DFT results

| Formula | Space group | System | Functional | Cell volume per atom [Å3/atom] | observed |
|---|---|---|---|---|---|
| BaCa2Sb2 | Cmc21 | - | PET-OMat-S (machine-learned potential) | 37.1 | - |
| ordered Ga0.5Al0.5P | P-4m2 | - | r2SCAN meta-GGA | 20.4 | - |
| NbVN2 | P-6 | (0001) in-plane biaxial strain of +1.5% | r2SCAN meta-GGA | 10.0 | - |
| ordered MoS0.5SeTe0.5 | Cm | -1.2% [001] uniaxial strain | PBE+D3(BJ) | 20.0 | - |
| SbBa3 | Fm-3m | - | SCAN | 41.6 | - |
| NbRu3O8 | R-3 | -1.2% [1-100] uniaxial strain | GFN1-xTB (tight binding) | 9.9 | - |
| ordered Ge0.5Si0.5O2 | P21 | - | MACE-MPA-0 (machine-learned potential) | 16.5 | - |
| ordered Hf0.25Ti0.75SO | Cmmm | - | MACE-MPA-0 (machine-learned potential) | 15.3 | - |
| PbGe9 | R3m | - | MACE-MPA-0 (machine-learned potential) | 25.0 | - |
| orthorhombic PtSi | - | - | PET-MAD-S 1.6 (machine-learned potential) | 15.2 | volume = 14.95 Å³/atom (diffraction) |
| Sn2ZrSiGe4 | Pm | - | r²SCAN+rVV10 | 26.9 | - |
| NaHg3 | Pm-3m | - | PET-MAD-S 1.6 (machine-learned potential) | 24.8 | - |
| Sc2AlGaSiO8 | Cm | (010) in-plane biaxial strain of +1% | DFT (PBEsol) | 10.5 | - |
| Ta2O5 | Cmmm | (001) in-plane biaxial strain of +0.75% | r2SCAN meta-GGA | 14.0 | unstrained Ta2O5 (Pmmm): volume = 12.73 Å³/atom (diffraction) |
| ordered CuS0.5Se0.5 | R3m | - | DFT (PBEsol) | 18.2 | - |
| ordered In0.25Ga0.5Al0.25Sb0.5As0.5 | Cm | pressurized to 0.5 GPa | DFT (PBE) | 28.0 | - |
| Cs2VPbI6 | Fm-3m | - | revPBE | 45.9 | - |
| Ga3AlSb4 | P3m1 | - | DFT-LDA | 27.9 | - |
| MgB2SnO6 | R-3 | - | DFT (PBE) | 9.9 | volume = 9.55 Å³/atom (diffraction) |
| Cr3Nb3C4 | P-3m1 | at 5 GPa | MACE-MPA-0 (machine-learned potential) | 11.5 | - |
| ThCr2Si2 | I4/mmm | (001) in-plane biaxial strain of +3% | DFT (PBEsol) | 17.3 | - |
| GaInAsBi | R3m | - | DFT (PBE) | 31.5 | - |
| ordered Ge0.625Si0.375 | Cm | -3% [010] uniaxial strain | Tersoff (force field) | 21.3 | - |
| InP | P4/mmm | - | r2SCAN meta-GGA | 21.6 | InP (F-43m): volume = 25.27 Å³/atom (diffraction) |